First-principles data

Formula, Space group, Case, Theory, Remark, Result, lab value
ordered In0.75Ga0.25As0.5Sb0.5, Pmm2, -0.5% uniaxial strain along [010], r²SCAN, -, volume 30.2 Å³/atom, -
Mo1 V7, P4/mmm, on the lattice of Nb7Mo, AM05, -, theoretical band gap 0.00 eV, -
Mn2 Ni9 Pt1, P4/mmm, -, v2-sregTM, -, magnetic moment 1.09 μB/atom, -
Pd1 Si1, Pm-3m, -, HISS, -, volume 13.8 Å³/atom, Pd1 Si1 (Pnma): volume = 14.51 Å³/atom (diffraction)
La1 Sn1 Zr2, Cmcm, -, MACE-MPA-0 (machine-learned potential), without LO-TO splitting, highest zone-center phonon 167 cm-1, -
Co2 Pd2 Pt3, C2/m, no spin, optB88-vdW, -, theoretical band gap 0.00 eV, -
Co8 Ir1 Ni1, P3m1, -, PET-OMat-S (machine-learned potential), -, bulk modulus 180 GPa, -
Cu1 In1 Sn1, F-43m, +2% uniaxial strain along [100], r²SCAN, -, volume 21.5 Å³/atom, -
Ge2 Hf2 Ru1, P4/mbm, -, HSE, -, volume 17.0 Å³/atom, -
ordered Mg0.5Cd0.25Zn0.25Te, Cm, -0.5% uniaxial strain along [001], r²SCAN, -, theoretical band gap 1.94 eV, -
ordered Ta0.5Nb0.5W0.5Mo0.5, F-43m, -, GGA-PBEsol, -, lowest optical phonon at the zone centre (negative if imaginary) 178.0 cm⁻¹, -
Al1 Co1 F6, R-3, -, r²SCAN, -, formation energy -2.97 eV/atom, -
AgZn5Ga4, R-3m, -, r²SCAN, -, volume 16.0 Å³/atom, -
Ag3 Sr1, P63/mmc, -, optB88-vdW, -, theoretical band gap 0.00 eV, -
Bi2 Se1, P-3m1, +2.25% shear strain between [11-20] and [1-100], GFN1-xTB (tight binding), -, energy relative to the unstrained cell 2.044 meV/atom; shear stress 1.014 GPa, -
Mo2FeB2, P4/mbm, +0.8% biaxial strain in the (110) plane, mBEEF, -, magnetic moment 0.45 μB/atom, -
Cl3 Cs1 Hf1, P63/mmc, -, HSE, doubtful, density of states within about 0.2 eV of the Fermi level 0.264 states/eV per atom, -
Ga2 Mg1 O6 Sn1, P-3m1, -, rev-vdW-DF2, -, volume 11.9 Å³/atom, -
Mo5 Re1, C2/m, -, MACE-MPA-0 (machine-learned potential), -, lowest optical phonon at the zone centre (negative if imaginary) 96.73 cm⁻¹, -
Bi3 Li4 Sb1 Sr4, I4mm, "+1.5% uniaxial strain along [100], other dimensions held", BLYP+D3(BJ), doubtful, hole mass (harmonic mean over directions) 0.198 m_e, -
Au3 Hf8 Ni1, P4/mmm, -, r²SCAN, -, volume 19.5 Å³/atom, -
Mo1 Pd4, I4/m, -, TPSS, -, density of states within about 0.2 eV of the Fermi level 0.830 states/eV per atom, -
Al2 Cu1 Pd6, Fmmm, -, MACE-MPA-0 (machine-learned potential), -, bulk modulus 149 GPa, -
Mg1 O1, -, -, QSGW, -, theoretical band gap 8.72 eV, band gap = 7.8 eV (magnesia)